First-principles data

ZrPo in #194 / DFT-PBEsol / volume per atom 25.1 A^3/atom; vs lab value: volume 24.30 Å³/atom (diffraction)
Sn<sub>3</sub>S<sub>5</sub>Se in #157 / SevenNet-l3i5+D3(BJ) (machine-learned potential) / volume per atom 23.2 A^3/atom
arsenic(III) oxide in #4 / r2SCAN+D3(BJ)-ATM / volume per atom 16.2 A^3/atom; vs lab value: As2O3 (P21/c): volume 15.41 Å³/atom (diffraction)
Sn<sub>2</sub>MgCaO<sub>6</sub> in #146 / vdW-DF-C09 / volume per atom 12.5 A^3/atom
Zn<sub>3</sub>Ag<sub>3</sub>Mg in #176 / DFT-r2SCAN / volume per atom 16.0 A^3/atom
Li2SnO3 in Cmc21 / DFT-PBEsol / volume per atom 11.9 A^3/atom
Cd₃SSeTe in No. 44 / MACE-MPA-0 (machine-learned potential) / volume per atom 30.8 A^3/atom
Li<sub>4</sub>OBrCl in #63 / DFT-PBEsol / volume per atom 13.8 A^3/atom
CaMn4Ge6 in I-42m / MACE-MPA-0 (machine-learned potential) / volume per atom 16.2 A^3/atom
Nb4CoRu3Al2 in C2 / PET-OMat-S (machine-learned potential) / volume per atom 16.1 A^3/atom
zinc hexafluorostannate in #148 / DFT-r2SCAN / volume per atom 13.3 A^3/atom; vs lab value: volume 13.55 Å³/atom (diffraction)
CuCaTeF in #129 / DFT-PBEsol / volume per atom 18.3 A^3/atom